formula  symmetry  case  theory  mean atomic volume [Å3/atom]  lab value
MnTe  F-43m  -1.5% biaxial strain in the (111) plane  DFT-LDA  27.6  unstrained MnTe (P63/mmc): volume = 25.70 Å³/atom (300 K, diffraction)